Formula, Space group, System, Functional, Volume [Å³ per atom], measured
hexagonal BP (boron phosphide), "P6_3/mmc, no. 194", -, WC, 10.2, BP (F-43m): volume = 11.77 Å³/atom (diffraction)
rhombohedral CSe3Zn, "R-3c, no. 167", -, MACE-MPA-0 (machine-learned potential), 21.6, -
InP (indium phosphide), -, uniaxial strain ∥ [001]: -3%, DFT (PBEsol), 25.1, unstrained InP (F-43m): volume = 25.27 Å³/atom (diffraction)
rhombohedral LaO2Rb, "R-3m, no. 166", at 2.5 GPa, DFT (PBEsol), 18.7, LaO2Rb (R-3m) at ambient pressure: volume = 19.82 Å³/atom (diffraction)
InGaAlN3, P3m1, -, LAK, 12.8, -
rhombohedral ordered Al0.5Ga0.5N, "R-3m, no. 166", -, DFT (LDA), 8.7, -
hexagonal HfN4NbZr2, "P-6m2, no. 187", -, vdW-DF-cx, 11.4, -
tetragonal BSc2Si2, "I4/mmm, no. 139", -, PET-OMAD-S (machine-learned potential), 17.0, -
tetragonal Ca2P2Zn, "I4/mmm, no. 139", -, PET-OMat-S (machine-learned potential), 26.1, -
B2 CoAl, Pm-3m, -, DFT (PBE), 11.5, -
ScInN2, P-4m2, +2% biaxial strain in the (001) plane, DFT (LDA), 14.6, -
A15 AuZr3, -, -, DFT (PBEsol), 20.2, volume = 20.64 Å³/atom (diffraction)
perovskite potassium magnesium fluoride, "Pm-3m, no. 221", -, DFT (PBEsol), 12.7, volume = 12.70 Å³/atom (diffraction)
tetragonal diplatinum silicide, -, -, DFT (PBE), 16.0, volume = 15.49 Å³/atom (diffraction)
hcp lithium, -, uniaxial strain ∥ [0001]: -3%, DFT (PBE), 19.8, "unstrained Li (P63/mmc): volume = 21.34 Å³/atom (78 K, diffraction)"
IrPd, P4/mmm, -, DFT (r2SCAN), 14.5, -